Simulation summary

When CoMg$_{2}$PtSb$_{2}$ (space group P-4m2) is calculated with r2SCAN, the atomic volume is 19.4 Å³/atom.
When HgTe (space group P4$_{2}$/mnm) is calculated with r²SCANh, the atomic volume is 37.2 Å³/atom. In experiments on HgTe (F-43m), the volume is 33.50 Å³/atom (diffraction).
We ran r2SCAN on CuO$_{6}$V$_{2}$ (space group P-1) (ε_[001] = +1%, uniaxial) and found that its atomic volume is 12.4 Å³/atom.
When Al$_{3}$GaIn$_{2}$P$_{6}$ (space group C222) is calculated with PET-MAD-S 1.6 (machine-learned potential), the atomic volume is 22.1 Å³/atom.